monoclinic HgZn₄SeTe₄ in Cm, no. 8, 3 GPa
functional: r²SCAN
calculated smallest valence-to-conduction band gap at the same k-point: 1.107 eV

FeSc2Si2 in P4/mbm
functional: r²SCAN
remark: doubtful
mean atomic volume: 16.4 Å³ per atom

Pt6Cu3AlIn2 in C2/m
functional: r²SCAN
remark: without LO-TO splitting
highest-frequency Γ mode without LO–TO splitting: 291 cm⁻¹

rhombohedral KCu₃S₂ in R3̄m, no. 166
functional: GGA-PBEsol
mean atomic volume: 17.8 Å³ per atom
measured: KCu3S2 (C2/m): volume = 18.23 Å³/atom (diffraction)

monoclinic V₃GaO₈ in Cm, no. 8, ferromagnetic
functional: GAM
remark: doubtful: it includes the strain energy of another functional's geometry
enthalpy of formation: -1.85 eV per atom

triclinic ReWCr₁₀ in P1̄, no. 2
functional: HSE
mean atomic volume: 11.9 Å³ per atom

tetragonal TiTa₅Al₂ in P4̄m2, no. 115
functional: HSE
average DOS within approximately ±0.2 eV of the Fermi level: 0.993 states/eV per atom

cubic Sr₃PbO₄ in Pm3̄m, no. 221
functional: GGA-PBEsol
electron effective mass m*: 0.31 m0

IrTl2BiO8 in Cmmm
functional: TM
average DOS within approximately ±0.4 eV of the Fermi level: 0.240 states/eV per atom
spin polarisation in the vicinity of the Fermi level: 29.99 %
highest spin magnetic moment among all atomic sites: 0.901 μB

monoclinic ordered Mo₀.₅W₀.₅Al₃ in C2/m, no. 12
functional: MACE-MPA-0 (machine-learned potential)
remark: doubtful: it relaxed to a cell whose proportions differ from the given one's by over 8%
bulk modulus K: 151 GPa

hexagonal Mn₄GaAlN₂ in P6̄m2, no. 187, in the unit cell of Ti₄GaAlN₂
functional: HSE
magnetic moment per atom: 1.84 Bohr magnetons per atom

trigonal TiRuIr₂Si₅ in P3m1, no. 156, in the unit cell of TiRuNi₂Si₅
functional: GGA-PBEsol
calculated band-gap energy: 0.00 eV

fluorite-type AuAl₂, +2% isotropic strain within the (111) plane
functional: r²SCAN
a: 6.054 Å
ρ: 7.516 g/cm³
⟨d_NN⟩: 2.598 Å
minimum first-shell distance around Au: 2.598 Å
longest center-to-vertex distance in the Au coordination polyhedron: 2.630 Å
out-of-plane strain normal to (111): -1.575 %
measured: unstrained AuAl2 (Fm-3m): a = 6 Å (diffraction); unstrained AuAl2 (fcc, Fm-3m): density = 7.71 g/cm³ (X-ray density from lattice constant)

WRhCoCu in F-43m, on the lattice of NbRhCoCu
functional: SCAN
average DOS within approximately ±0.2 eV of the Fermi level: 0.577 states/eV per atom
mean Fermi velocity ⟨v_F⟩: 2.592 10⁵ m/s
spin polarisation in the vicinity of the Fermi level: 70.22 %
highest spin magnetic moment among all atomic sites: 1.436 μB

NbRu5Al4 in P4/mmm
functional: GGA-PBEsol
mean atomic volume: 13.7 Å³ per atom

tetragonal Sr₂Pd₄As₃Pb in P4̄m2, no. 115, -1.5% isotropic strain within the (110) plane
functional: r²SCAN
mean atomic volume: 20.9 Å³ per atom

tetragonal ScRuZn₅ in P4/mmm, no. 123, +1.2% isotropic strain within the (001) plane
functional: MS-PBEl
remark: doubtful: the differences between the cells may be largely numerical noise or rounding
strain energy E_s: 1.254 meV per atom
average in-plane stress (σ_xx + σ_yy)/2 (tensile > 0): 2.174 GPa

RbKNaAs in P63mc, on the lattice of RbKNaSb
functional: HSE
calculated smallest valence-to-conduction band gap at the same k-point: 0.393 eV

tetragonal PbCu₂O₂ in I4₁/amd, no. 141
functional: r²SCAN
ρ: 8.103 g/cm³
⟨d_NN⟩: 1.968 Å
a: 5.500 Å
cell parameter along the c axis: 9.926 Å
average nearest-neighbor distance at the 6-coordinate Pb site: 2.671 Å

rhombohedral AuVS₂ in R3̄m, no. 166
functional: WC
average DOS within approximately ±0.2 eV of the Fermi level: 0.461 states/eV per atom
mean Fermi velocity ⟨v_F⟩: 3.706 10⁵ m/s

tetragonal CdPb₄S₅ in I4/mmm, no. 139, -1% [100] uniaxial strain
functional: evGW@r2SCAN
calculated smallest valence-to-conduction band gap at the same k-point: 1.323 eV

Zr2N2O in Cmc21, on the lattice of Ti2N2O
functional: GGA-PBEsol
highest Γ-point phonon frequency of the simulation cell: 889.5 cm⁻¹

monoclinic Cs₄RhO₄ in C2/m, no. 12
functional: MACE-MPA-0 (machine-learned potential)
Hill-averaged shear modulus G_H: 5.74 GPa
E_Hill: 15.58 GPa
ν (Hill average): 0.357
longitudinal wave speed c_L in a polycrystal: 2.276 km s⁻¹
S-wave velocity of the polycrystalline material: 1.074 km s⁻¹
θ_D from the mean sound velocity: 121.6 K

FeAu12In3 in P4/mmm
functional: GGA-PBEsol
average DOS within approximately ±0.4 eV of the Fermi level: 0.513 states/eV per atom
spin polarisation in the vicinity of the Fermi level: -36.37 %
highest spin magnetic moment among all atomic sites: 3.134 μB

LaGe in P63/mmc, started as NiAs type
functional: PET-MAD-S 1.6 (machine-learned potential)
enthalpy of formation: -0.62 eV per atom

tetragonal CoIr₂Ni₃Si₆ in P4mm, no. 99
functional: r²SCAN
ρ: 8.929 g/cm³
⟨d_NN⟩: 2.331 Å
a: 3.169 Å
cell parameter along the c axis: 14.59 Å

orthorhombic IrCo₂RuSi₄ in Pmmm, no. 47, 15 GPa
functional: r²SCAN
average DOS within approximately ±0.2 eV of the Fermi level: 0.350 states/eV per atom

tetragonal Zr₅In₂Sn in I4/mmm, no. 139
functional: vdW-DF-cx
remark: doubtful: it includes the strain energy of another functional's geometry
enthalpy of formation: -0.39 eV per atom

orthorhombic W₂Ru₅Ir in Amm2, no. 38
functional: LDA
average DOS within approximately ±0.2 eV of the Fermi level: 0.867 states/eV per atom

trigonal W₃Cr₃C₂N₄ in P3m1, no. 156
functional: TPSS
remark: doubtful: it includes the strain energy of another functional's geometry
enthalpy of formation: -0.02 eV per atom

orthorhombic MoReS₄ in Pmmn, no. 59
functional: HSE06+D3(BJ)
enthalpy of formation: -0.76 eV per atom

rhombohedral Ag₃InSnBi in R3, no. 146
functional: PET-OMat-S (machine-learned potential)
mean atomic volume: 23.6 Å³ per atom